BiTlSeTe [#187]; PET-OMat-S (machine-learned potential) (remark: without LO-TO splitting); top optical phonon 147 cm⁻¹
TaCu3Al [Cmcm]; PBEsol (remark: without LO-TO splitting); top optical phonon 297 cm⁻¹
YAgMo2O8 [P-3m1]; PBEsol (remark: without LO-TO splitting); top optical phonon 962 cm⁻¹
Ti2Nb2C3 [#166]; PBEsol (remark: without LO-TO splitting); top optical phonon 673 cm⁻¹
ordered Pt2AuSe1.5S1.5 [#156]; MACE-MPA-0 (machine-learned potential) (remark: without LO-TO splitting); top optical phonon 300 cm⁻¹
ordered GaP0.125As0.5Sb0.375 [#160]; PET-MAD-S 1.6 (machine-learned potential) (remark: without LO-TO splitting); top optical phonon 361 cm⁻¹
InB3PBi3 [Pmm2]; PET-OMAD-S (machine-learned potential) (remark: without LO-TO splitting); top optical phonon 685 cm⁻¹
Ca6Cd2N [Fm-3m]; PET-OMat-S (machine-learned potential) (remark: without LO-TO splitting); top optical phonon 336 cm⁻¹
AuCu3-type YPd3; PET-OMAD-S (machine-learned potential) (remark: without LO-TO splitting); top optical phonon 192 cm⁻¹
BaLaAuTe3 [#63]; SevenNet-0 (machine-learned potential) (remark: without LO-TO splitting); top optical phonon 116 cm⁻¹
Cd3Al2Se6 [#146]; MACE-MPA-0 (machine-learned potential) (remark: without LO-TO splitting); top optical phonon 339 cm⁻¹
Pb2SnCdTe4 [#166]; SevenNet-0 (machine-learned potential) (remark: without LO-TO splitting); top optical phonon 133 cm⁻¹
Cs5CoSO2 [#123]; PET-OMat-S (machine-learned potential) (remark: without LO-TO splitting); top optical phonon 659 cm⁻¹
NiFe [Pm-3m]; EAM (force field) (remark: without LO-TO splitting); top optical phonon 265 cm⁻¹
Y3NiIn5 [#189]; MACE-MPA-0 (machine-learned potential) (remark: without LO-TO splitting); top optical phonon 163 cm⁻¹
Ca2RuAu3O6 [#12]; MACE-MPA-0 (machine-learned potential) (remark: without LO-TO splitting); top optical phonon 535 cm⁻¹
CsNa2As [Fm-3m]; PBEsol (remark: without LO-TO splitting); top optical phonon 136 cm⁻¹
Bi2Sb2Se3 [#166]; PET-OMAD-S+D3(BJ) (machine-learned potential) (remark: without LO-TO splitting); top optical phonon 186 cm⁻¹
BaSrZr3O8 [Cm]; MACE-MPA-0 (machine-learned potential) (remark: without LO-TO splitting); top optical phonon 598 cm⁻¹
SrAg6As2 [P4/mmm]; PET-MAD-S 1.6 (machine-learned potential) (remark: without LO-TO splitting); top optical phonon 158 cm⁻¹
CaPdSn [#14]; r2SCAN (remark: without LO-TO splitting); top optical phonon 230 cm⁻¹
Hf6CoSe2 [#189]; rVV10 (remark: without LO-TO splitting); top optical phonon 222 cm⁻¹
SnGe4Si7 [#156]; PET-MAD-S 1.6 (machine-learned potential) (remark: without LO-TO splitting); top optical phonon 483 cm⁻¹
MoP [P63/mmc], +2% biaxial strain in the (0001) plane, other dimensions held; r2SCAN (remark: without LO-TO splitting); top optical phonon 434 cm⁻¹ [experimental value: unstrained MoP (P-6m2): highest zone-centre phonon = 409 cm⁻¹ (single crystal, Raman at room temperature)]
Mn2Rh3Ge [#194]; PBEsol (remark: not the ground state; without LO-TO splitting); top optical phonon 364 cm⁻¹
ordered Mg0.4Hg0.2Zn0.4Te [#119]; PET-OMat-S+D3(BJ) (machine-learned potential) (remark: without LO-TO splitting); top optical phonon 299 cm⁻¹
Mg2Zn3Se4Te [Imm2]; MACE-MPA-0 (machine-learned potential) (remark: without LO-TO splitting); top optical phonon 299 cm⁻¹
SrCuAsF [#129]; PET-MAD-S 1.6 (machine-learned potential) (remark: without LO-TO splitting); top optical phonon 314 cm⁻¹
Ag2As2S7 [C2/m]; PET-MAD-S 1.6 (machine-learned potential) (remark: without LO-TO splitting); top optical phonon 387 cm⁻¹
C23H11F5O2S2 [P-1], at 1.5 GPa; HSE06+D3(BJ) (remark: doubtful: the cell isn't fully relaxed; without LO-TO splitting); top optical phonon 3309 cm⁻¹
CaLaPt2Si4 [#38]; PET-OMat-S (machine-learned potential) (remark: without LO-TO splitting); top optical phonon 372 cm⁻¹
CoAgAl5 [#160]; PET-OMat-S (machine-learned potential) (remark: without LO-TO splitting); top optical phonon 352 cm⁻¹